Calculated properties

Q: What does DFT-PBE give for fluorite-type PbF₂?
A: The volume is 18 A^3/atom.
Measurements on it find a volume of 18.02 Å³/atom (diffraction).